Formula	Space group	Case	Method	Remark	Result	measured
Al₃Ni	#12	-	PBE	-	V/N 14.2 Å3/atom	-
Ba3In2O6	I4/mmm	-	HSE06	-	calculated band gap 2.23 eV	band gap 2.8 eV (tetragonal, powder)
Ta₂LaCeSe₂	#99	-	r2SCAN	doubtful: it includes the strain energy of another functional's geometry	enthalpy of formation -0.71 eV/atom	-
Mg2TiGeO6	R3	+1% uniaxial strain along [0001]	rigid-ion Morse (force field)	-	V/N 10.3 Å3/atom	-
FeNiB	Ima2	+1.2% uniaxial strain along [010]	PET-OMat-S (machine-learned potential)	-	V/N 9.0 Å3/atom	-
Ba2ZrNbO6	P4/mmm	-	AM05	-	calculated band gap 0.00 eV	-
RhNaGe₃	#107	-	PBEsol	-	crystallographic density Dx 5.981 g cm⁻³; average nearest-neighbour interatomic distance 2.578 angstrom; a-axis length 4.304 angstrom; lattice constant c 10.30 angstrom; average distance from the Na site to its 17 nearest neighbors 3.343 angstrom	-
VW2N3	Amm2	-	r2SCAN	-	mean density of states in a window of roughly ±0.2 eV centred on EF 0.495 states/eV per atom	-
VSSe	-	2D slab, ε_biax = +1% in plane	PW91	doubtful: the gap is so narrow that the bands may be crossed or inverted	calculated band gap 0.06 eV	-
GaAlSc₂O₆	#146	-	PBE	-	enthalpy of formation -2.92 eV/atom	-
ordered GeSe₀.₅Te₀.₅	#166	-	PBEsol	doubtful: the gap is so narrow that the bands may be crossed or inverted	calculated band gap 0.09 eV	-
TaW3Si8	I4/mmm	+1% uniaxial strain along [001]	MACE-MPA-0 (machine-learned potential)	-	energy difference ΔE with respect to the unstrained lattice 2.503 meV per atom; tension-positive uniaxial stress 5.841 GPa	-
AuCoSe₄	#14	+1% equibiaxial strain in (001)	PBE	-	a-axis length 6.572 angstrom; unit cell dimension b 6.074 angstrom; lattice constant c 6.000 angstrom; crystallographic density Dx 7.942 g cm⁻³; average nearest-neighbour interatomic distance 2.461 angstrom; min. Au–1NN distance 2.582 angstrom	-
LaIn3	Pm-3m	-	PBEsol	-	a-axis length 4.706 angstrom; crystallographic density Dx 7.703 g cm⁻³; average nearest-neighbour interatomic distance 3.327 angstrom	a = 4.739 Å
FeInO₃	#221	lattice fixed to that of LaFeO₃	r2SCAN	-	total magnetic moment per atom 0.80 μB/atom	-
beta-pyrochlore Os₂RbO₆	-	+1.5% uniaxial deformation along [001]	PBEsol	-	crystallographic density Dx 7.100 g cm⁻³; average nearest-neighbour interatomic distance 2.049 angstrom; min. Os–1NN distance 1.907 angstrom; maximum first-shell Os–neighbour separation r_max 1.919 angstrom; mean ε_trans -0.422 %	-
ordered Ga₀.₈Al₀.₂As	#8	-	PBE	-	average distance from the As site to its 4 nearest neighbors 2.489 angstrom	-
AlCu	R-3m	+1.5% uniaxial strain along [0001]	TPSS	-	calculated band gap 0.00 eV	unstrained AlCu (body-centered orthorhombic): band gap 0 eV (metallic, no gap)
NbTaAl₂S₈	#5	+3% equibiaxial strain in (001)	PBEsol	-	maximum first-shell Nb–neighbour separation r_max 2.283 angstrom; strain component in the direction normal to (001) -1.693 %	-
Pb2BiVO6	P4/mmm	-	LDA	not the ground state	total density of states (TDOS) at EF 0.318 states/eV per atom; spin polarization near EF 64.92 %; highest spin moment of any atom 0.851 μB	-
SnZn₂GeO₆	#146	-	PBEsol	-	electron effective mass 0.20 mₑ	-
FeLiAs₂O₇	#5	-	PBE+U	-	enthalpy of formation -1.83 eV/atom	-
Ti₂ZrBa₃O₉	#65	-1.6% uniaxial deformation along [100]	PW91	doubtful: the result may have an error that comes from the set-up or the analysis	electron effective mass 0.62 mₑ	-
TiPbO₃	#99	+3.6% equibiaxial strain in (001)	r2SCAN	-	calculated band gap 2.00 eV	-
MoTiSe₄	#187	-	rev-vdW-DF2	-	enthalpy of formation -0.84 eV/atom	-
α-GeTe	#160	-1.6% equibiaxial strain in (101̄0)	PBEsol	-	energy difference ΔE with respect to the unstrained lattice 1.910 meV per atom; mean in-plane stress (negative in compression) -0.803 GPa	-
ordered Mg₀.₅Zn₀.₅O	#156	+1% equibiaxial strain in (0001)	PBEsol	without LO-TO splitting	maximum zone-center phonon frequency (no LO-TO splitting) 526 1/cm	-
MgCaNH	#109	-	PBE0@PBE	-	calculated band gap 3.44 eV	-
Mg₂PI	#156	-	PBEsol	without LO-TO splitting	maximum zone-center phonon frequency (no LO-TO splitting) 404 1/cm	-
Zr₂HfPb₃O₉	#65	-	PBEsol	-	enthalpy of formation -2.56 eV/atom	-
PtMn₄O₅	#10	-	PBE+U	-	enthalpy of formation -1.52 eV/atom	-
In₂Zr₃Sr₃N₂	#115	under biaxial strain of +2.4% in the (001) plane, other dimensions fixed	PBEsol	-	average nearest-neighbour interatomic distance 2.551 angstrom; min. In–1NN distance 3.244 angstrom; maximum first-shell In–neighbour separation r_max 3.604 angstrom	-